1. In2Ge2O7 (Fd-3m, no. 227), (001) plane strained biaxially by +1.2%: r2SCAN volume 11 Å³ per atom [measured: unstrained In2Ge2O7 (C2/m): volume 12.73 Å³/atom (300 K, diffraction)]
2. GeSiS4 (I-4, no. 82): PBEsol electron effective mass 0.79 mₑ
3. Al2InGaO6 (R3): AM05 (remark: doubtful) reciprocal of the direction-averaged inverse hole effective mass 1.890 mₑ
4. SnHgCdS4 (I-4, no. 82): GLLB-SC electron effective mass 0.19 mₑ
5. cubic CaTiO3 (Pm-3m): GW (G₀W₀@PBEsol) theoretical E_gap 3.5 eV [measured: CaTiO3 (perovskite, Pnma): band gap 3.56 eV]
6. Na3As (Fm-3m), -1.5% uniaxial strain along [110]: PBE+D3 theoretical E_gap 0.3 eV
7. PdFe (Pm-3m): r2SCAN (remark: not the ground state) magnetic moment 1.8 μB per atom [measured: Fe0.5Pd0.5 (alloy, Fm-3m): saturation moment per atom 1.586 μB]
8. lonsdaleite-type Sn: GFN1-xTB (tight binding) volume 35 Å³ per atom [measured: Sn (I41/amd): volume 27.05 Å³/atom (diffraction)]